At the rev-vdW-DF2 level, AuCl3 in #14 (at 8 GPa) shows a calculated smallest valence-to-conduction band gap at the same k-point of 1.003 eV.
According to SevenNet-0 (machine-learned potential), NiO in #225 (+1.6% biaxial strain in the (001) plane) (remark: not the ground state) has a strain energy of 4.044 meV atom⁻¹ and an average of the two in-plane principal stresses (tension taken as positive) of 4.304 GPa.
At the r2SCAN+D3(BJ)-ATM level, C22H14N2 in P21/c shows an atomic volume of 9.2 Å³ per atom. As measured, it has a volume of 9.59 Å³/atom (293 K, diffraction).
According to MACE-MPA-0 (machine-learned potential), Pt3Ag7 in #38 has a lowest ω_opt(Γ) (< 0 if imaginary) of 60.33 cm-1.
At the SOGGA level, HfLi4Zn in #216 shows an electronic DOS in a window of about ±0.2 eV centered on the Fermi energy of 0.358 states/eV per atom.
At the PET-OMat-S (machine-learned potential) level, CaPt2As in #122 shows an atomic volume of 25.7 Å³ per atom.
According to rev-vdW-DF2, LiCoCl3 in #36 (spins alternating (001) planes) has a maximum local spin moment of 2.418 Bohr magnetons and a relative energy (reference: run with ferromagnetic initial moments) of 0.72 meV per Co atom.
At the LDA level, C26H8F4N4S2 in P21/c (at 1 GPa) shows a calculated smallest valence-to-conduction band gap at the same k-point of 0.261 eV.
At the PBEsol level, Li3VS3Te in #160 shows a density of 2.275 g cm⁻³, an average nearest-neighbour interatomic distance of 2.285 Å, a cell parameter a of 8.777 Å and an average of the 6 shortest interatomic distances from the Li site of 2.678 Å.
According to r²SCAN, Ni5Pt3 in I-4m2 has a ΔEf of -0.10 eV per atom.
According to HSE06+D3, As2O3 in #160 (-3% uniaxial strain along [1-100], other dimensions held) has a CBM effective mass of 1.26 m_0.
According to HSE12s, Sn2Re2Se5Te3 in P3m1 has a calculated VBM–CBM gap of 0.00 eV.
At the PBEsol level, Nd2Rh2Al in Immm (at 5 GPa) shows an atomic volume of 19.3 Å³ per atom.
At the PBEsol level, Fe3Sn in #194 (+1% uniaxial strain along [1-100]) shows a cell parameter a of 5.387 Å, a lattice parameter c of 4.243 Å, a density of 8.975 g cm⁻³, an average nearest-neighbour interatomic distance of 2.496 Å, a smallest first-neighbour distance of tin of 2.671 Å and a distance from tin to the furthest atom in its first coordination sphere of 2.714 Å. When unstrained Fe3Sn (Ni3Sn type (D0_19), P63/mmc) is measured, a = 5.458, c = 4.361 Å (X-ray diffraction).
According to r2SCAN-L, MgAl2O4 spinel in Fd-3m (+0.75% uniaxial strain along [111]) (remark: doubtful: the k-mesh, or the interpolation on it, may be too coarse) has a photon energy at which the absorption coefficient reaches 10 μm⁻¹ of 6.276 eV.
At the r2SCAN+rVV10 level, Hf3WS6Se2 in #12 shows an average of the 6 shortest interatomic distances from the W site of 2.464 Å.
At the HSE06 level, Cs3K2AgSb2 in R-3m (-2.4% biaxial strain in the (10-10) plane) (remark: doubtful) shows a directionally averaged hole effective mass (harmonic mean) of 1.169 m_0.
According to vdW-DF-cx, K4OBr2 in I4/mmm has an atomic volume of 31.4 Å³ per atom. Measurements on it find a volume of 31.25 Å³/atom (diffraction).
At the HSE03 level, Co2Pt2Ni3 in #12 (+2.4% uniaxial strain along [010]) shows an atomic volume of 12.9 Å³ per atom.
At the SevenNet-0 (machine-learned potential) level, CaTiBr5 in #15 (remark: without LO-TO splitting) shows a top zone-centre optical mode of 237 cm-1.
According to PBEsol, RaCrS2 in P4/nmm (+1.5% biaxial strain in the (001) plane) has an out-of-plane strain ε⊥ for the (001) orientation of -0.498 %.
According to GW (G₀W₀@PBE), 3R-CuInO2 (-1.5% uniaxial strain along [1-100]) has a calculated smallest valence-to-conduction band gap at the same k-point of 1.894 eV.
According to vdW-DF3-opt2, MgIn2HfO6 in #148 has an atomic volume of 12.5 Å³ per atom.
At the HSE12s level, ZrTi2MoZn2 in #65 (-3% uniaxial strain along [001]) shows an atomic volume of 16.6 Å³ per atom.
At the PBEsol level, TmZnSn in #194 (on the lattice of TmZnAl) shows a total magnetic moment per atom of 0.42 μB per atom.
According to r²SCAN, Ta3Nb4Fe in #123 (spins alternating (100) planes) (remark: doubtful: it includes the strain energy of another functional's geometry) has a total energy with respect to the ferromagnetically initialised solution of 79.59 meV per Fe atom.
According to N12, Zr3FeSe6 in #148 (remark: doubtful) has an atomic volume of 19.8 Å³ per atom.
According to HSE06, Nb4Ni3 in #191 has an electronic DOS in a window of about ±0.2 eV centered on the Fermi energy of 0.730 states/eV per atom, a Voigt–Reuss–Hill shear modulus of 109.8 GPa, a VRH Young's modulus of 280.5 GPa, an elastic tensor component C11 of 374.6 GPa, an elastic tensor component C12 of 124.2 GPa and an elastic tensor component C13 of 122.0 GPa.
According to SevenNet-0 (machine-learned potential), Rb2ZnF2I2 in #139 has a ΔEf of -1.82 eV per atom.
At the r2SCAN+rVV10 level, PbNS3 in #148 shows an atomic volume of 20.4 Å³ per atom.
At the PET-OMAD-S (machine-learned potential) level, PtSbSe in #31 shows a ΔEf of -0.41 eV per atom.
According to r²SCAN, Nb3SnO6 in #182 has an electronic DOS in a window of about ±0.4 eV centered on the Fermi energy of 0.437 states/eV per atom.